crystal  space group  case  theory  remark  ionization potential [eV]  observed
Sn2SSe  Pmc21  sheet, 3 layers  DFT-r2SCAN  doubtful  4.61  -
ZrS2  No. 186  ultrathin sheet, 3-layer slab  DFT (LDA)  doubtful  6.44  ZrS2 (P-3m1): ionisation energy = 6.9 eV (single crystal, (001) face, photoemission threshold)
Si2CGe  No. 31  (100) face, 8.5-Å-thick slab  revPBE+D3(BJ)  -  4.68  -
vacancy-ordered double perovskite Cs2SnI6  -  (111) face, 7.0-Å-thick slab  DFT-PBE  -  5.77  Cs2SnI6 (Fm-3m): ionisation energy = 5.92 eV (approximate value, X-ray photoelectron spectroscopy)